{"formula": "Ag2Ga2SeSTe2", "sg": "C2", "case": "+1% biaxial strain in the (001) plane", "xc": "HSE06", "calculated E_g^dir [eV]": 1.360, "strain energy per atom [meV/atom]": 1.227, "mean in-plane stress σ_∥ (positive = tensile) [GPa]": 0.726}
{"formula": "Rb2Ca2SbBi", "sg": "P4mm", "case": "+3% uniaxial strain along [100]", "xc": "PBEsol", "calculated E_g^dir [eV]": 1.242}
{"formula": "P2Se", "sg": "P21/m", "case": "ε_biax = +1.5% in the (001) plane, all other strains zero", "xc": "r²SCAN+D3(BJ)", "calculated E_g^dir [eV]": 0.422}
{"formula": "CsNaSeF6", "sg": "P312", "case": "-2% equibiaxial strain in (0001)", "xc": "LDA", "calculated E_g^dir [eV]": 4.539}
{"formula": "Al3P2As", "sg": "Imm2", "case": "+1% equibiaxial strain in (100)", "xc": "optB88-vdW", "calculated E_g^dir [eV]": 1.629}
{"formula": "LaAlO3", "sg": "Imma", "xc": "HSE06", "calculated E_g^dir [eV]": 5.285, "measured": "LaAlO3 (perovskite, R-3c): band gap = 5.6 eV"}
{"formula": "CaZnSSe", "sg": "P-4m2", "xc": "HSE06", "calculated E_g^dir [eV]": 2.753}
{"formula": "Na2HgSiS4", "sg": "I-42m", "xc": "HSE06", "calculated E_g^dir [eV]": 2.813}
{"formula": "ordered ZnS0.5Se0.5", "sg": "I-42d", "xc": "HSE06", "calculated E_g^dir [eV]": 2.747}
{"formula": "BaSrB2O5", "sg": "P1", "xc": "HSE06", "calculated E_g^dir [eV]": 5.999}
{"formula": "2H-SnS2", "sg": "P-3m1", "case": "+1.6% equibiaxial strain in (10-10)", "xc": "LDA", "calculated E_g^dir [eV]": 1.599, "measured": "unstrained SnS2 (CdI2 type, P-3m1): smallest direct gap = 2.88 eV (single crystal, forbidden direct transitions, optical absorption)"}
{"formula": "CsRbAuBi", "sg": "Ama2", "xc": "HSE06", "calculated E_g^dir [eV]": 1.336}
{"formula": "weberite-type La3TaO7", "case": "+0.5% [100] uniaxial strain", "xc": "evGW0@r²SCAN", "calculated E_g^dir [eV]": 5.727, "measured": "unstrained La3TaO7 (orthorhombic weberite, Cmcm): band gap = 4.6 eV"}
{"formula": "zinc-blende BeTe", "xc": "PBEsol", "calculated E_g^dir [eV]": 3.588, "measured": "smallest direct gap = 4.1 eV (298 K)"}
{"formula": "double perovskite K2LiAlH6", "case": "under 4.5 GPa pressure", "xc": "M06-2X", "calculated E_g^dir [eV]": 7.020}
{"formula": "rock-salt PbSe", "sg": "Fm-3m", "xc": "DD-r²SCANH+SOC", "calculated E_g^dir [eV]": 0.159, "measured": "smallest direct gap = 0.29 eV (rocksalt, 300 K)"}
{"formula": "Si2Cl", "sg": "R-3m", "xc": "rev-vdW-DF2", "calculated E_g^dir [eV]": 1.594}
{"formula": "Li3PTeSe3", "sg": "Cm", "case": "-0.75% biaxial strain in the (100) plane", "xc": "BLYP", "calculated E_g^dir [eV]": 1.397}
{"formula": "chalcopyrite AgAlSe2", "case": "-1% [100] uniaxial strain", "xc": "DD-RSH-CAM", "calculated E_g^dir [eV]": 2.827, "measured": "unstrained AgAlSe2 (chalcopyrite, I-42d): band gap = 2.55 eV"}
{"formula": "open-framework Si (Si24)", "case": "-1.6% [010] uniaxial strain", "xc": "DD-r²SCANH", "calculated E_g^dir [eV]": 1.095, "measured": "unstrained Si (Cmcm): smallest direct gap = 1.51 eV (single crystal, optical absorption)"}
{"formula": "CsRbTe", "sg": "P4/nmm", "xc": "DD-RSH-CAM", "calculated E_g^dir [eV]": 3.723}
{"formula": "beta-PbO2", "sg": "P42/mnm", "case": "-2.4% biaxial strain in the (100) plane", "xc": "QSGW", "remark": "doubtful: the step to a band edge, which was taken from another method's bands, may not hold here", "calculated E_g^dir [eV]": 1.106}
{"formula": "tetragonal BaTiO3", "sg": "P4mm", "xc": "r2SCAN", "calculated E_g^dir [eV]": 2.701, "measured": "smallest direct gap = 3.05 eV (298 K, optical absorption)"}
{"formula": "CO2", "sg": "P42/mnm", "case": "under 4 GPa pressure", "xc": "HSE06+D3", "remark": "doubtful: two programs disagree under rVV10", "calculated E_g^dir [eV]": 9.255}